Simulation summary

We ran PET-OMat-S (machine-learned potential) on CuPt-ordered Ga2PAs (biaxially strained by +1.5% in the (11-20) plane) (remark: without LO-TO splitting) and found that its highest-frequency Γ mode without LO–TO splitting is 325 1/cm.
When CdSnO2 (P4mm) (at 2 GPa) is calculated with HSE06@PBE, the computed band-gap energy is 0.84 eV.
When a two-dimensional (2D) nanosheet of GeSe (+1.5% uniaxial strain along the shortest lattice vector) is calculated with GGA-PBE, the computed band-gap energy is 0.90 eV.
We ran r²SCAN on PbZn2SeTe2 (Imm2) (remark: doubtful) and found that its electron effective mass m* is 0.27 m₀.
We ran GGA-PBEsol on a two-dimensional (2D) nanosheet of SnZnSe2 (at the lattice parameters of SnZnS2) (remark: doubtful) and found that its conduction band minimum below the vacuum level is 3.90 eV.
We ran GGA-PBE on Ag3CuIn2Sn2 (Pm) (+1.6% biaxial strain in the (100) plane) and found that its lattice parameter along the a axis is 5.650 Å, its b-axis length is 4.475 Å, its lattice parameter c is 6.858 Å, its crystallographic density Dx is 8.184 g/cc, its average nearest-neighbor distance is 2.799 Å and its minimum distance from Sn to its nearest neighbors is 2.764 Å.
We ran HSE06@PBE on K3NbO8 (I-42m) and found that its computed minimum direct band gap is 5.228 eV.
We ran GGA-PBE on orthorhombic Li6Cl5I (Cmmm) (remark: doubtful: it includes the strain energy of another functional's geometry) and found that its enthalpy of formation is -1.72 eV per atom.
When monoclinic HfTaMoC3 (C2/c) is calculated with PET-MAD-S 1.6 (machine-learned potential), the volume is 11.2 Å³/atom.
We ran GGA-PBEsol on MgO (under uniaxial strain of +3% in the [111] direction, other dimensions fixed) and found that its computed minimum direct band gap is 4.278 eV. Experimentally, unstrained MgO (Fm-3m) has a band gap of 7.77 eV.
When AlB2N3 (R32) is calculated with rVV10, the lattice parameter along the a axis is 4.717 Å, the lattice parameter c is 19.56 Å, the crystallographic density Dx is 2.396 g/cc, the average nearest-neighbor distance is 1.536 Å, the minimum distance from N to its nearest neighbors is 1.395 Å and the maximum first-shell bond length around nitrogen is 1.573 Å.
When rhombohedral ZrTaNbVC4 (R3m) is calculated with r2SCAN+D3(BJ)-ATM+SOC, the density of states at the Fermi level is 0.403 states/eV per atom.
When orthorhombic B5P4Sb (Imm2) is calculated with PET-MAD-S 1.6 (machine-learned potential), the compression modulus is 159 GPa.
We ran r²SCAN on monoclinic Sc4In3YN8 (Pm) (biaxially strained by +0.8% in the (001) plane) and found that its computed minimum direct band gap is 1.455 eV.
When orthorhombic TaSbO5 (Cmcm) is calculated with GGA-PBEsol (remark: doubtful), the computed minimum direct band gap is 1.237 eV.
When tetragonal YCd4SbO4 (P4/mmm) is calculated with AM05, the computed band-gap energy is 0.00 eV.
When hexagonal WO3 (P6/mmm) is calculated with GGA-PBE, the volume is 15.4 Å³/atom. In the lab, WO3 (P6/mmm) shows a volume of 14.99 Å³/atom (diffraction).
When orthorhombic VTi3O8 (C222) is calculated with GGA-PBE, the maximum site-projected spin moment is 0.721 μB.
When CuAu-ordered GaAlN2 (P-4m2) is calculated with HSE, the computed minimum direct band gap is 4.136 eV.
We ran r²SCAN on tetragonal Sr2MgWO6 (I4/m) (biaxially strained by -1% in the (001) plane) (remark: doubtful) and found that its reciprocal of the direction-averaged inverse hole effective mass is 1.968 m₀.
We ran PBE+U on orthorhombic Na6VO5 (Cmcm) and found that its magnetic moment is 0.08 μB per atom.
We ran GGA-PBEsol on Co3Au3Sn2 (Amm2) and found that its magnetic moment is 0.52 μB per atom.
When tetragonal Zn2HgSeTe2 (I-4m2) is calculated with PBEsol+D3, the volume is 28.1 Å³/atom.
We ran GGA-PBEsol on tetragonal HfZrSe4 (I-4m2) (biaxially strained by +0.75% in the (001) plane) and found that its lattice parameter along the a axis is 5.308 Å, its lattice parameter c is 10.87 Å, its crystallographic density Dx is 6.349 g/cc, its average nearest-neighbor distance is 2.637 Å, its minimum distance from Hf to its nearest neighbors is 2.622 Å and its maximum first-shell bond length around hafnium is 2.655 Å.
We ran GGA-PBE on orthorhombic GeSi2O6 (C222) and found that its volume is 14.8 Å³/atom.
When tetragonal WNbCo6 (P4/mmm) (biaxially strained by +3.6% in the (001) plane, cell otherwise fixed) is calculated with GGA-PBEsol, the N(E) within ~0.2 eV of EF is 1.093 states/eV per atom, the E_strain is 52.54 meV/atom and the half-trace of the in-plane stress tensor (compression negative) is 19.15 GPa.
We ran WC on a two-dimensional (2D) nanosheet of ZrSnSe4 (-1% uniaxial strain along the shortest lattice vector) and found that its work function φ is 5.92 eV.
When CsCl-type FeAl is calculated with WC, the magnetic moment is 0.35 μB per atom.
We ran GGA-PBE on rhombohedral HfZrO4 (R-3m) and found that its computed minimum direct band gap is 3.768 eV.
When monoclinic Zn3P2O8 (C2/c) (uniaxial strain ∥ [010]: +2.4%) is calculated with HSE06@PBE, the computed minimum direct band gap is 5.300 eV.
When hexagonal CoCu (P-6m2) is calculated with DFT-LDA, the volume is 10.7 Å³/atom.
We ran DFT-LDA on rhombohedral MgZnSe2 (R3m) and found that its elastic tensor component C13 is 44.60 GPa, its elastic tensor component C33 is 103.7 GPa and its elastic tensor component C44 is 12.78 GPa.